First-principles data

compound & space group & case & theory & remark & result & measured \\
\hline
orthorhombic tridymite (SiO2) & C2221 & -1.5% uniaxial strain along [010] & non-SCC DFTB (tight binding) & - & energy relative to the unstrained cell 0.661 meV/atom; uniaxial stress, positive in tension -0.959 GPa & - \\
4H-Cu & P63/mmc & - & EAM (force field) & without LO-TO splitting & highest zone-center phonon 259 cm⁻¹ & - \\
ZrVSe4 & Pc & - & PBEsol & - & volume 21.2 Å³ per atom & - \\
Ti4PtSi3 & #6 & +3% uniaxial strain along [001] & SevenNet-l3i5 (machine-learned potential) & - & volume 15.9 Å³ per atom & - \\
Fe2Pt3Ni3 & P-4m2 & -3% biaxial strain in the (001) plane & PBE & - & magnetic moment 1.17 μB per atom & - \\
SiGe5N8 & Pm & +0.75% biaxial strain in the (010) plane & PBEsol & - & calculated smallest direct gap 2.207 eV & - \\
Na2LiAlH6 & #225 & - & PBEsol & - & volume 9.6 Å³ per atom & - \\
InBN2 & #115 & +1.5% uniaxial strain along [110], other dimensions held & PBE & - & mean distance to the nearest neighbour 1.802 Å; shortest distance from B to its first shell of neighbours 1.689 Å; longest distance from B to its first shell of neighbours 1.689 Å & - \\
YScN2 & #12 & +0.8% uniaxial strain along [100] & PBEsol & - & longest distance from Y to its first shell of neighbours 2.423 Å; mean transverse strain -0.158 % & - \\
Cu3S2Se & #187 & - & PBEsol & - & formation energy -0.20 eV per atom & - \\
VMoO5 & #107 & on the lattice of HfMoO5 & r²SCAN & - & density of states within about 0.2 eV of the Fermi level 0.375 states/eV per atom & - \\
Ga4TeSe2S & #156 & P3m1 order with 25% unlike pairs & SevenNet-0+D3(BJ) (machine-learned potential) & - & shear modulus (Hill average) 13.74 GPa; Young's modulus (Hill average) 35.38 GPa; elastic constant C11 64.07 GPa; elastic constant C12 24.51 GPa; elastic constant C13 11.80 GPa; elastic constant C33 37.94 GPa & - \\
Zn6SeTe5 & P3m1 & -2% uniaxial strain along [1-100] & vdW-DF-cx & - & hole mass (harmonic mean over directions) 0.252 m_e; energy relative to the unstrained cell 2.071 meV/atom; uniaxial stress, positive in tension -1.145 GPa & - \\
Pd2CuSn & #187 & - & PBEsol & - & formation energy -0.14 eV per atom & - \\
Sr2ZrHfO6 & P4mm & - & HSE06@PBE & - & calculated smallest direct gap 5.689 eV & - \\
CuGaO2 & #187 & - & LDA & - & volume 11.1 Å³ per atom & CuGaO2 (R-3m): volume = 11.32 Å³/atom (diffraction) \\
Ca6SnGeO2 & #123 & P4/mmm order with 33% unlike pairs & PBE+D3 & doubtful: it includes the strain energy of another functional's geometry & energy relative to the Fm-3m order -2.396 meV/atom & - \\
WMoS4 & #6 & +1% biaxial strain in the (001) plane, other dimensions held & LDA & - & calculated band gap 0.78 eV & unstrained WMoS4 (alloy, P63/mmc): band gap = 1.4 eV (photoluminescence at ambient conditions) \\
ZrCu2Cd & #225 & - & MS2 & - & density of states within about 0.2 eV of the Fermi level 0.339 states/eV per atom; mean Fermi velocity 5.716 10⁵ m/s & - \\
Al3AgSn & #8 & - & PBE & - & volume 19.6 Å³ per atom & - \\
CsSb2Se4 & #2 & +1% biaxial strain in the (001) plane & r²SCAN & - & electron effective mass 0.58 electron masses & - \\
Lu2Sn2O7 & #227 & - & HSE06 & - & calculated smallest direct gap 4.368 eV & - \\
Ge5SiP6 & - & sheet, +2.4% biaxial strain in its plane & PBE & - & electron affinity 4.41 eV & - \\
Cd3Zn3STe5 & Cm & - & PBE & - & electron effective mass 0.09 electron masses & - \\
Mn6FePd & #200 & - & PET-OMat-S (machine-learned potential) & not the ground state & bulk modulus 139 GPa & - \\
TaSiC2 & P3m1 & +2.25% biaxial strain in the (0001) plane, other dimensions held & PBEsol & - & density of states within about 0.2 eV of the Fermi level 0.205 states/eV per atom & - \\
YCl & #164 & - & LDA+SOC & - & calculated band gap 0.00 eV & - \\
calcite-type GaBO3 & R-3c & +2% biaxial strain in the (10-10) plane & mBJ & doubtful & hole mass (harmonic mean over directions) 1.880 m_e & - \\
Zn3STe2 & P3m1 & - & PBEsol & - & hole mass (harmonic mean over directions) 0.191 m_e & - \\
LuScSi2O7 & #5 & - & PBE & - & calculated band gap 4.71 eV & - \\
InGa2PSb2 & #44 & +0.8% uniaxial strain along [100] & PBEsol & - & volume 27.5 Å³ per atom & - \\
LaGaAl2Sb4 & #8 & - & PET-MAD-S 1.6 (machine-learned potential) & - & shear modulus (Hill average) 21.15 GPa; Young's modulus (Hill average) 54.44 GPa; Poisson's ratio (Hill average) 0.287; longitudinal speed of sound in a polycrystal 3.739 km/s; transverse speed of sound in a polycrystal 2.044 km/s; elastic Debye temperature 216.7 K & - \\